Simulation summary

Zn2BeP2 in I4_1/amd, no. 141 by r²SCAN -> atomic volume 16.5 Å³/atom
VTa8Ti in R-3m, no. 166 by r²SCAN -> atomic volume 17.6 Å³/atom
Ti6SnN3 in P63/mmc by r²SCAN -> atomic volume 13.1 Å³/atom
Sr2SiB2O7 in P-42_1m, no. 113 by r²SCAN -> atomic volume 11.1 Å³/atom
YNi2Si2 in I4/mmm by r²SCAN -> atomic volume 14.8 Å³/atom [experimental value: volume = 14.97 Å³/atom (diffraction)]
L12 AlTi3 by GGA-PBEsol -> atomic volume 16.1 Å³/atom [experimental value: AlTi3 (P63/mmc): volume = 16.72 Å³/atom (300 K, diffraction)]
hexagonal Pt2Si by r²SCAN -> atomic volume 14.6 Å³/atom [experimental value: Pt2Si (I4/mmm): volume = 15.49 Å³/atom (diffraction)]
AlPdO2 in R-3m, no. 166 by r²SCAN -> atomic volume 10.4 Å³/atom
ErPt6Ga in P4/mmm by r²SCAN -> atomic volume 15.9 Å³/atom
Ta3TiC2 in P2_1/c, no. 14 by r²SCAN -> atomic volume 13.6 Å³/atom
InGaTeO6 in P42nm by r²SCAN+rVV10 -> atomic volume 11.2 Å³/atom
Nb2LuRb3O8 in P-3m1, no. 164 by r²SCAN -> atomic volume 18.4 Å³/atom